{"compound": "LaEuFe2O6", "space_group": "Pmn21", "method": "r²SCAN+U", "computed min. direct gap [eV]": 0.30}
{"compound": "SrNiN", "space_group": "Cmcm, No. 63", "method": "r²SCAN+rVV10", "maximum magnetic moment on an individual atom [Bohr magnetons]": 0.47, "μ_0M_s [T]": 0.00, "magnitude of the spin polarization at the Fermi level [%]": 0.0, "energy of the lowest non-ferromagnetic order relative to the ferromagnetic state [meV per magnetic atom]": -22}
{"compound": "EuNBr", "space_group": "C2/m, No. 12", "method": "r²SCAN", "magnetization M [Bohr magnetons per atom]": 0.00}
{"compound": "GaTi2TaO8", "space_group": "Pmmm, No. 47", "method": "r²SCAN", "density [g cm⁻³]": 6.14, "decomposition energy ΔE_d (compound minus competing phases) [meV per atom]": 55, "cohesion energy [eV per atom]": 6.53}
{"compound": "Y2HfO5", "space_group": "Cc, No. 9", "method": "HSE", "V/N [Å³/atom]": 13.6}
{"compound": "YCo2Ni3Si3", "space_group": "Cmcm, No. 63", "method": "r²SCAN", "density [g cm⁻³]": 6.50, "decomposition energy ΔE_d (compound minus competing phases) [meV per atom]": 49, "cohesion energy [eV per atom]": 5.21, "density of states at the Fermi level [per eV per atom]": 0.59}
{"compound": "Ti2Rh", "space_group": "I4/mcm, No. 140", "method": "GGA-PBE", "ΔE_f [eV per atom]": -0.44}
{"compound": "YCo2B6", "space_group": "Cmmm, No. 65", "method": "r²SCAN", "ΔE_f [eV per atom]": -0.44}
{"compound": "LaPtSi", "space_group": "Imm2, No. 44", "method": "r²SCAN", "ΔE_f [eV per atom]": -1.17}
{"compound": "K2NiF4-type Ca2GeO4", "space_group": "I4/mmm", "method": "r²SCAN+rVV10", "computed band-gap energy [eV]": 4.09}
{"compound": "Fe5Co3", "space_group": "R-3m, No. 166", "method": "r²SCAN", "density [g cm⁻³]": 8.31, "decomposition energy ΔE_d (compound minus competing phases) [meV per atom]": 2, "cohesion energy [eV per atom]": 4.87, "density of states at the Fermi level [per eV per atom]": 0.24}
{"compound": "BaHfTe3", "space_group": "P63/mmc, No. 194", "method": "r²SCAN+rVV10", "ΔE_f [eV per atom]": -1.36}
{"compound": "Nb6AlSn", "space_group": "Pm-3, No. 200", "method": "GGA-PBE", "ΔE_f [eV per atom]": -0.17}
{"compound": "CuB3S4", "space_group": "P21/m, No. 11", "method": "GGA-PBE", "computed min. direct gap [eV]": 0.76}
{"compound": "Cu2CdHfTe4", "space_group": "P-42m, No. 111", "method": "the Wannier-Mott model (on r²SCAN's masses and permittivity)", "E_b (Wannier-Mott) [eV]": 0.080, "Wannier-Mott exciton radius [Å]": 12.2}
{"compound": "Na5CuO2Se", "space_group": "P4/mmm, No. 123", "method": "HSE", "computed band-gap energy [eV]": 2.93}
{"compound": "CeNi2Pt3", "space_group": "P6/mmm", "method": "GGA-PBE", "V/N [Å³/atom]": 16.8}
{"compound": "Ag4MoO4", "space_group": "P-4m2, No. 115", "system": "no spin", "method": "r²SCAN", "ΔE_f [eV per atom]": -0.97}
{"compound": "KSb2", "space_group": "C2/m", "system": "start: r²SCAN", "method": "G₀W₀@r²SCAN", "smallest vertical quasi-particle gap at the G₀W₀ level with an r²SCAN reference [eV]": 1.11, "difference between the direct and fundamental band gaps (G0W0 from r2SCAN) [eV]": 0.33}
{"compound": "beta-NaFeO2", "method": "r²SCAN+rVV10", "V/N [Å³/atom]": 13.3, "observed": "volume 13.60 Å³/atom (diffraction)"}
{"compound": "Ca2BiVO6", "space_group": "Cmc21, No. 36", "method": "HSE", "computed band-gap energy [eV]": 4.21}
{"compound": "Li3TcO4", "space_group": "Cmmm, No. 65", "method": "r²SCAN", "magnetization M [Bohr magnetons per atom]": 0.00}
{"compound": "Ni2CoTeO6", "space_group": "R3", "method": "r²SCAN", "maximum magnetic moment on an individual atom [Bohr magnetons]": 2.53, "μ_0M_s [T]": 0.00, "energy of the lowest non-ferromagnetic order relative to the ferromagnetic state [meV per magnetic atom]": -19}
{"compound": "Li2Pd2Sn", "space_group": "R3m, No. 160", "system": "compare: mixture", "method": "LDA", "volume in the local-density approximation [Å³/atom]": 14.52, "formation energy in the local density approximation [eV per atom]": -0.608}